tetragonal GaAl2P3(100) (I-4m2) (3.9 Å slab) was studied in HSE06@PBE, where its computed band gap equals 2.95 eV. Within r²SCAN, tetragonal SnSi2 (I41/amd) is found to have a computed band gap of 0.24 eV. Within LDA, Bi2TaNbO8 (Pm) is found to have a computed band gap of 2.06 eV. orthorhombic OsSe2(010) (Pnnm) (6.0 Å slab) was studied in PW91 (remark: doubtful: the gap is so narrow that the bands may be crossed or inverted), where its computed band gap equals 0.09 eV. Within LDA, orthorhombic NbWB2(010) (Amm2) (8.0 Å slab) is found to have a computed band gap of 0.00 eV. Within HSE06@PBE, triclinic SnPbSi3Ge5 (P1) is found to have a computed band gap of 0.72 eV. Within PBE+D3(BJ), triclinic GeSiSO3 (P1) is found to have a computed band gap of 3.66 eV. A sheet of 3R-TaSe2 (R3m) (2 layers) was studied in r2SCAN+rVV10, where its computed band gap equals 0.00 eV. Measurements on bulk TaSe2 (R3m) find a band gap of 0 eV (a metal, no gap). monoclinic In2Al3As5 (C2) was studied in PBE+D3(BJ), where its computed band gap equals 1.03 eV. Within PW91, tetragonal HfO2(100) (5.4 Å slab) is found to have a computed band gap of 2.73 eV. In experiments on bulk HfO2 (phase not stated), the band gap is 5.8 eV. trigonal Al3As2Sb(11-20) (P3m1) (8.3 Å slab) was studied in HSE06@PBE, where its computed band gap equals 1.53 eV. Within r2SCAN+rVV10, monoclinic Mg4Zn2CdO7 (C2/m) is found to have a computed band gap of 2.29 eV. tetragonal RuCu2 (I4/mmm) was studied in PBEsol, where its computed band gap equals 0.00 eV. Within HSE06@PBE, the (100) surface of In2SeS (Pmn21) (8.1 Å film) is found to have a computed band gap of 1.54 eV. wurtzite BP(10-10) (16.6 Å slab) was studied in HSEsol, where its computed band gap equals 1.13 eV. As measured, bulk BP (zinc blende, F-43m) has a band gap of 2.0 eV. Within r²SCAN, trigonal MnZnS2(11-20) (P3m1) (7.7 Å slab) (remark: not the ground state) is found to have a computed band gap of 1.59 eV. Within WC, cubic Ni2GaAl(110) (Fm-3m) (4.1 Å slab) is found to have a computed band gap of 0.00 eV. Within HSE06@PBE, orthorhombic InGa2N3(100) (Cmc21) (9.9 Å slab) is found to have a computed band gap of 2.33 eV. The (100) surface of PtCu2 (C2/m) (7.9 Å film) was studied in PBEsol, where its computed band gap equals 0.00 eV. trigonal SnGe(11-20) (P3m1) (4.3 Å film with H-terminated surfaces) was studied in PBEsol+D3(BJ), where its computed band gap equals 1.50 eV. Within HSE06@PBE, a (11-20)-oriented film of Cs2O (thickness ≈ 8 Å, Rb substituted for the outermost Cs) is found to have a computed band gap of 1.64 eV. B20 RuSi(001) (21.3 Å slab) was studied in HSE06, where its computed band gap equals 0.00 eV. Experimentally, bulk RuSi (P213) has a band gap of 0.26 eV (electrical transport). CaMg2Sb2 (P-3m1) was studied in HSE06@PBE, where its computed band gap equals 1.36 eV. Within rVV10, a sheet of AgCdSb3 (I4mm) (2 layers) is found to have a computed band gap of 0.00 eV. rhombohedral Ag(11-20) (R-3m) (4.3 Å slab) was studied in LDA, where its computed band gap equals 0.00 eV. Measurements on bulk Ag (Fm-3m) find a band gap of 0 eV (a metal, no gap). Within HSE06@PBE, a sheet of InGaSeTe (P3m1) (1 layer) is found to have a computed band gap of 1.03 eV. orthorhombic MgCdAl2In2S8 (Imm2) was studied in WC, where its computed band gap equals 1.76 eV. monoclinic BiSbTe3 (P21/m) was studied in HSEsol, where its computed band gap equals 0.30 eV. Within HSE06, a (0001)-oriented film of LaAl3 (thickness ≈ 9 Å, Au substituted for the outermost Al) is found to have a computed band gap of 0.00 eV. Within r2SCAN+D3(BJ), tetragonal Sr2Pb3(100) (P4/mbm) (8.4 Å slab) is found to have a computed band gap of 0.00 eV. Within HSE06@PBE, tetragonal Al3PAs2(100) (I-4m2) (7.9 Å slab) is found to have a computed band gap of 1.89 eV. Within HSE06@PBE, orthorhombic In2GaP3(100) (Imm2) (8.0 Å slab) is found to have a computed band gap of 1.95 eV.